DFT results

orthorhombic lanthanum scandate by CHGNet 0.3.0 (machine-learned potential) → mean atomic volume 13.6 Å^3/atom; vs experiment: volume 13.31 Å³/atom (diffraction)
In4Se3S [P3m1], ε_biax = -1.5% in the (0001) plane by HSE06@PBE → calculated minimum vertical band gap 1.398 eV
MoTe2, sheet, +1.2% biaxial strain in its plane by GGA-PBE → energy relative to the unstrained structure 3.159 meV per atom, average in-plane stress (tensile positive) 1.168 N/m
Mn3AuZn2 [Cmmm] by MACE-MPA-0 (machine-learned potential) → E_f 0.01 eV per atom
La2Mn2O7 [Fd-3m] by LDA+U → calculated bandgap 0.94 eV
SiSn [P3m1] by r²SCAN → calculated minimum vertical band gap 0.452 eV
Pb3Ge5 [C222] by r²SCAN → density 8.503 g/cc, average nearest-neighbour interatomic distance 2.752 angstrom, a-axis length 3.164 angstrom, lattice parameter b 7.075 angstrom, lattice parameter c 17.18 angstrom, average of the 6 shortest interatomic distances from the Ge site 2.837 angstrom
GeSi4C5 [I-4], -3% [110] uniaxial strain, lateral dimensions fixed by PET-MAD-S 1.6+D3(BJ) (machine-learned potential) → energy relative to the unstrained structure 13.23 meV per atom, uniaxial stress (tension positive) -13.77 GPa
Sr2ScNbO6 [P4/mmm] by GGA-PBEsol → E_f -3.19 eV per atom
SnSiO4 [Cmmm], +1.5% biaxial strain in the (001) plane, other dimensions held by GGA-PBE → calculated minimum vertical band gap 1.455 eV
Al2AsSb [R3m], at 2 GPa by GGA-PBEsol → compression modulus 69 GPa
NiAs (nickel arsenide) [F-43m] by SevenNet-l3i5 (machine-learned potential) (remark: doubtful) → ΔE relative to Cmc21 278.8 meV per atom